Computed values

We ran r2SCAN+rVV10 on Ca2InSb13 (Fm-3m) and found that its elastic shear modulus is 14 GPa and its Young's modulus is 39 GPa.

We ran r2SCAN+U on Cr(IO3)(SeO3) (P3) and found that its elastic shear modulus is 31 GPa and its Young's modulus is 78 GPa.

When BaMgPt2O6 (C2/m, no. 12) is calculated with r2SCAN, the elastic shear modulus is 44 GPa and the Young's modulus is 113 GPa.

We ran r2SCAN on KSi2As3 (C2/c, no. 15) and found that its elastic shear modulus is 21 GPa and its Young's modulus is 53 GPa.

When rhombohedral WS2 is calculated with r2SCAN+rVV10, the elastic shear modulus is 42 GPa and the Young's modulus is 102 GPa. In experiments on WS2 (P63/mmc), the Young's modulus is 302.4 GPa (monolayer).

We ran r2SCAN+rVV10 on LiIn3AlAs3Se2 (Imm2, no. 44) and found that its elastic shear modulus is 24 GPa and its Young's modulus is 63 GPa.

We ran r2SCAN+D4 on Ti2CH2 (P-3m1, no. 164) and found that its elastic shear modulus is 141 GPa and its Young's modulus is 341 GPa.

When Cs5KTi2O7 (Pc) is calculated with r2SCAN, the elastic shear modulus is 13 GPa and the Young's modulus is 35 GPa.

When zinc-blende GaSb (F-43m) is calculated with r2SCAN+rVV10, the elastic shear modulus is 35 GPa and the Young's modulus is 87 GPa. As measured, GaSb (F-43m) has a shear modulus of 34.2 GPa (isotropic average of measured elastic constants) and a Young's modulus of 76 GPa (cubic, 298 K).

When Re2OsC (P-6m2) is calculated with PBEsol, the elastic shear modulus is 273 GPa and the Young's modulus is 675 GPa.

When CuBe3AlO5 (P3m1) is calculated with r2SCAN+U, the elastic shear modulus is 120 GPa and the Young's modulus is 303 GPa.

When MgSc5O8 (R-3m, no. 166) is calculated with r2SCAN, the elastic shear modulus is 61 GPa and the Young's modulus is 162 GPa.

We ran r2SCAN on TlPb2 (P-3m1, no. 164) and found that its elastic shear modulus is 9 GPa and its Young's modulus is 25 GPa.

When In3S4 (Fd-3m, no. 227) is calculated with r2SCAN, the elastic shear modulus is 11 GPa and the Young's modulus is 32 GPa.

When CrZrV2O6 (Ibca) is calculated with r2SCAN, the elastic shear modulus is 82 GPa and the Young's modulus is 215 GPa.

We ran r2SCAN on LuAu3In2 (P-3m1, no. 164) and found that its elastic shear modulus is 23 GPa and its Young's modulus is 63 GPa.

When LiZrSe2 (P-3m1, no. 164) is calculated with r2SCAN, the elastic shear modulus is 38 GPa and the Young's modulus is 94 GPa.

When Sc2AsSe (P4/mmm, no. 123) is calculated with r2SCAN, the elastic shear modulus is 61 GPa and the Young's modulus is 149 GPa.

We ran r2SCAN+rVV10 on BiScTe3 (Pnma, no. 62) and found that its elastic shear modulus is 15 GPa and its Young's modulus is 39 GPa.

When LiSiB6 (Imma, no. 74) is calculated with r2SCAN+rVV10, the elastic shear modulus is 148 GPa and the Young's modulus is 341 GPa.

We ran r2SCAN on ordered Hg0.25Cd0.5Zn0.25Sb (P21, no. 4) and found that its elastic shear modulus is 22 GPa and its Young's modulus is 58 GPa.

We ran r2SCAN+rVV10 on GeAs4Se8 (F-43m, no. 216) and found that its elastic shear modulus is 6 GPa and its Young's modulus is 18 GPa.

We ran r2SCAN+rVV10 on spinel CdIn2Se4 and found that its elastic shear modulus is 19 GPa and its Young's modulus is 51 GPa.

We ran r2SCAN on Pb5Bi4Sn2Te11Se2 (P-1, no. 2) and found that its elastic shear modulus is 19 GPa and its Young's modulus is 47 GPa.